Within r2SCAN, Sc4NbOs4Rh (space group P4/m) is found to have a mean atomic volume of 16.4 Å³ per atom. Within r2SCAN, Ta3MnFe4Sb4 (space group P-43m) is found to have a mean atomic volume of 17.3 Å³ per atom. Within r2SCAN, LiCa2AlC2 (space group Ibam) is found to have a mean atomic volume of 13.8 Å³ per atom. Within r2SCAN+D4, HfO(SeO3) (space group Pnma) is found to have a mean atomic volume of 14.6 Å³ per atom. ordered Rb0.5Na0.5MoO2 (space group P2/m) was studied in r2SCAN+U, where its mean atomic volume equals 13.7 Å³ per atom. Within HSE06, Si2Te3 (space group Cm) is found to have a mean atomic volume of 42.5 Å³ per atom. BeAl2HfN4 (space group Pc) was studied in r2SCAN, where its mean atomic volume equals 10.8 Å³ per atom. K4CuIn5Se10 (space group Cc) was studied in r2SCAN+rVV10, where its mean atomic volume equals 28.1 Å³ per atom. Within r2SCAN+rVV10, ZnGa2SiN4 (space group I-42m) is found to have a mean atomic volume of 10.7 Å³ per atom. Rb3Au3Zn4 (space group P-3m1) was studied in r2SCAN, where its mean atomic volume equals 30.1 Å³ per atom. Within r2SCAN+rVV10, Bi2SeS2 (space group R-3m) is found to have a mean atomic volume of 27.1 Å³ per atom. CuInS2 (space group Pmc21) was studied in r2SCAN, where its mean atomic volume equals 21.2 Å³ per atom. When CuInS2 (I-42d) is measured, the volume is 21.20 Å³/atom (diffraction). Within r2SCAN, Ca2SeS (space group R-3m) is found to have a mean atomic volume of 24.5 Å³ per atom. Within r2SCAN+rVV10, LiMoAsO4F2 (space group P21212) is found to have a mean atomic volume of 12.1 Å³ per atom. Within r2SCAN+rVV10, HgPtTe2Cl2 (space group P3121) is found to have a mean atomic volume of 27.1 Å³ per atom. Within rev-vdW-DF2, Ba8Bi3C6H6Te3I4F15 (space group P3) is found to have a mean atomic volume of 20.8 Å³ per atom.